Calculations on a two-dimensional crystal of InS (P63/mmc, #194) (1 layer) with MACE-MPA-0+D3(BJ) (machine-learned potential) yield a cleavage energy Ecl of 0.33 J m-2. With r²SCAN, we obtain for the (110) face of eta-AuSn4 (Ccce, #68) (8.6 Å film) a calculated Eg of 0.00 eV. With GGA-PBEsol, we obtain for a neutral aluminum antisite on the platinum site (Al_Pt) in Mo6PtAl (Pm-3, #200) (32-atom cell, from the pure elements) an E_form of 0.11 eV. Calculations on L10 NiFe with GGA-PBEsol yield a volume per atom of 10.8 A^3/atom. In the lab, NiFe (P4/mmm) shows a volume of 11.49 Å³/atom (diffraction). Calculations on In2GaAl2As5 (R3m) with PET-OMAD-S (machine-learned potential) yield an incompressibility of 60 GPa. With r²SCAN, we obtain for Bi2Se2IBr (Pmn21) a mean separation ⟨d⟩ between bromine and its 2 closest neighbors of 3.051 Å. Calculations on the (11-20) face of CdHfO3 (R3c, #161) (8.3 Å film) with r2SCANh yield a calculated Eg of 3.53 eV. Calculations on TaVW2O11 (R3m, #160) with r2SCAN+rVV10 yield a calculated Eg of 1.56 eV. With PET-OMAD-S (machine-learned potential), we obtain for Pt2GeSi (P21/m, #11) an incompressibility of 171 GPa. With GGA-PBE, we obtain for Cs2LiSbBr6 (Amm2) a volume per atom of 37.9 A^3/atom. With PW91, we obtain for the (11-20) face of MgZnNF (P-6m2, #187) (7.0 Å film) an ionisation energy of 4.63 eV. With GGA-PBE, we obtain for lithium incorporated on the sodium sublattice (Li_Na) in Na2CaOF2 (P4/mmm, #123) (1 in 8) a unit-cell edge length a of 4.670 Å, a lattice parameter c of 4.576 Å, a mean dopant–neighbour distance over the 4 closest atoms of 2.163 Å and a relative variation of the volume per atom of -2.063 %. Calculations on the (001) face of cubic TaC (8.9 Å film) with WC (remark: doubtful: it includes the strain energy of another functional's geometry) yield a surface energy of 1.80 J m-2. When TaC (phase not stated) is measured, the mean surface energy is 1.29 J/m² (1373 K). Calculations on WMoSeS3 (P3m1) with MACE-MPA-0+D3(BJ) (machine-learned potential) yield a G_VRH of 39.48 GPa, a VRH-averaged elastic modulus E of 98.73 GPa, a ΔH_mix relative to WMoSe4 (P-6m2) and WMoS4 (P-6m2) of 1.312 meV atom⁻¹ and a Hill-averaged Poisson ratio of 0.251. Calculations on Li2PdH4 (I4/mmm) with GGA-PBE yield a calculated minimum vertical band gap of 2.062 eV. With DFT-LDA, we obtain for a two-dimensional crystal of NbSSe (P3m1, #156) (1 layer) (remark: doubtful) an electron work function of 5.10 eV. Calculations on iron incorporated on the gallium sublattice (Fe_Ga) in GaAlNAs (R3m, #160) (1 in 7) with GGA-PBE yield an electronic density of states near the Fermi level (within about 0.4 eV) of 0.184 states/eV per atom, a spin polarization near the Fermi level of -34.49 %, a total spin magnetic moment of the cell of 1.251 μ_B and a maximum spin magnetic moment on a single atom of 1.390 μ_B. With r2SCAN+rVV10, we obtain for VNbO4 (I41md) (remark: doubtful: it includes the strain energy of another functional's geometry) a ΔEf of -2.87 eV/atom. With HSE06@PBE, we obtain for the (10-10) face of wurtzite AlAs (P63mc, #186) (10.4 Å film) an ionisation energy of 5.76 eV. Measurements on AlAs (F-43m) find an ionisation energy of 6 eV. With HSE06@PBE, we obtain for a two-dimensional crystal of Ge4S2SeTe (Pm, #6) (1 layer) a calculated Eg of 1.54 eV. With GGA-PBE, we obtain for a neutral Li-on-Si antisite in LiRh2Si2 (P4/mbm) (30-atom cell) an electronic density of states near the Fermi level (within about 0.4 eV) of 0.253 states/eV per atom. With PET-OMAD-S (machine-learned potential), we obtain for a neutral rhenium vacancy (V_Re) in W3Re (Pm-3n, #223) (32-atom cell, Re-rich) an E_form of 3.91 eV. Calculations on the (100) face of beta-Ga2O3 (C2/m, #12) (6.0 Å film) with GGA-PBE (remark: doubtful: it includes the strain energy of another functional's geometry) yield a surface energy of 0.47 J m-2. Calculations on a neutral germanium vacancy (V_Ge) (site 1 of 2) in a sheet of GeAsSe (24-atom cell) with HSE06@PBE yield an electron affinity χ of 4.07 eV.